Simulation summary

We ran PBEsol on iron trigallide (P42/mnm) and found that its longitudinal velocity of sound is 5.51 km s⁻¹, its transverse elastic wave velocity is 3.21 km s⁻¹ and its Debye temperature is 424 K. Measurements on FeGa3 (P42/mnm) find a Debye temperature of 382 K (single crystal, calorimetric, T^3 term of heat capacity below 3 K).